Simulation summary

Within PET-OMat-S (machine-learned potential), the (1 0 0) surface plane of tetragonal ScSnSe2I (I-4m2) (4.5 Å thick film) is found to have a specific surface energy of 0.16 J m-2. trigonal LuScGa2O6 (P-3m1) was studied in DFT-PBEsol, where its ΔH_f equals -2.85 eV atom⁻¹. Arsenic-site oxygen in a sheet of BAs (1/16 substitution) was studied in DFT-HSE06 (remark: doubtful: the run may have ended in a false, metastable or unconverged electronic or spin state), where its calculated largest energy gap near the Fermi level equals 1.044 eV, its calculated occupied-unoccupied gap equals 0.297 eV, its total magnetic moment per cell equals 1 μB and its highest spin magnetic moment among all atomic sites equals 0.091 μB. Within DFT-PBEsol, niobium-site tantalum in hexagonal NbCu (P6_3/mmc) (1/16 substitution) is found to have an a-axis length of 3.978 angstrom, a c-axis lattice parameter of 4.670 angstrom, a ⟨d⟩ from the doped site to its 6 NNs of 2.566 angstrom and a relative change in volume per atom of -0.033 %. Within AM05, Sn2Si4C5Ge (Pm) is found to have a density of states within about 0.4 eV of the Fermi energy of 0.087 states/eV per atom. A neutral Ga vacancy (next to 1 As and 3 Sb) in Ga4PAs2Sb (P3m1) (32-atom cell, from the pure elements) was studied in DFT-PBE, where its formation enthalpy equals 1.43 eV. trigonal Ba3Zn3As2TeO14 (P321) was studied in DFT-PBE, where its effective mass of electrons equals 0.41 m0. Within DFT-PBEsol, the (11-20) surface plane of rhombohedral YScIn2N4 (R-3m) (8.3 Å thick film) is found to have a specific surface energy of 2.08 J m-2. Within SevenNet-l3i5 (machine-learned potential), cubic KTaO3 (Pm-3m) is found to have a volume of 13.1 Å^3/atom. Experimentally, it has a volume of 12.69 Å³/atom (298 K, diffraction). Within DFT-PBE, cobalt-site nickel in cubic MnCo2Ge (Fm-3m) (25% Ni-doped) (remark: doubtful: the average over energy may be far from the value at the Fermi level itself, and can even change the other way) is found to have a spin polarisation in the vicinity of the Fermi level of 6.50 %. Within DFT-PBEsol, copper-site cobalt in delafossite CuInO2 (1/7 substitution) is found to have a total magnetic moment per cell of 2.072 μB and a highest spin magnetic moment among all atomic sites of 1.981 μB. Within DFT (LDA), carbon-site boron (site 3 of 3) in tetragonal ordered Sn0.2Si0.8C (I-4m2) (10% B-doped) is found to have a calculated occupied-unoccupied gap of 0.000 eV. Within DFT-PBEsol, arsenic-site phosphorus (next to 3 Al and 1 In) in orthorhombic InAl2As3 (C222) (1/12 substitution) is found to have a substitution energy E_sub of -0.18 eV. The (100) surface of Y2AlSi2 (Immm) (8.2 Å film) was studied in DFT-r2SCAN (remark: doubtful), where its density of states within about 0.2 eV of the Fermi energy equals 0.658 states/eV per atom. ScInAlN3 (P3m1) was studied in DFT-HSE06, where its calculated largest energy gap near the Fermi level equals 2.865 eV and its calculated occupied-unoccupied gap equals 2.865 eV. The (10-10) surface of AlVC2 (P63mc) (14.2 Å film) was studied in DFT-HSE06 (remark: doubtful: the step to a band edge, which was taken from another method's bands, may not hold here), where its E_vac − E_CBM equals 5.03 eV. cubic ordered AlAs0.75P0.25 (P-43m) was studied in DFT-PBEsol, where its m_h* (harmonic average over directions) equals 0.254 m0, its Voigt–Reuss–Hill shear modulus equals 41.13 GPa, its Young's modulus (Voigt–Reuss–Hill average) equals 104.5 GPa, its highest Γ-point phonon frequency of the simulation cell equals 395.7 1/cm, its enthalpy of mixing ΔH_mix from the F-43m end members AlAs and AlP equals 5.167 meV per atom and its Poisson's ratio from the Hill-averaged bulk and shear moduli equals 0.271. The (11-20) surface plane of rhombohedral CoNiSi4 (R-3m) (3.8 Å thick film) was studied in revPBE, where its work function equals 4.39 eV. Within DFT-PBEsol, orthorhombic NaC (Immm) is found to have a static dielectric constant of 5.8. A neutral As vacancy (site 1 of 2) in Al4PAs2Sb (P3m1) (32-atom cell) was studied in DFT-r2SCAN (remark: doubtful), where its total magnetic moment per cell equals 0.335 μB and its highest spin magnetic moment among all atomic sites equals 0.019 μB. MgSnO2 (Cm) was studied in r2SCAN+D3(BJ), where its a-axis length equals 11.65 angstrom, its lattice constant b equals 7.947 angstrom and its c-axis lattice parameter equals 5.899 angstrom. hexagonal ordered Hf0.5Ti0.5N (P-6m2) was studied in PET-OMAD-S (machine-learned potential), where its ΔH_f equals -1.86 eV atom⁻¹. Within DFT-HSE06, a neutral nitrogen vacancy defect (next to 1 Ge and 2 Si) in tetragonal ordered Ge0.5Si2.5N4 (I-4) (28 atoms per supercell) is found to have a calculated largest energy gap near the Fermi level of 1.616 eV, a calculated occupied-unoccupied gap of 1.218 eV, a total magnetic moment per cell of 1 μB and a highest spin magnetic moment among all atomic sites of 0.176 μB. Within DFT-PBEsol, orthorhombic HfIn (Pnma) is found to have a ΔH_f of -0.05 eV atom⁻¹.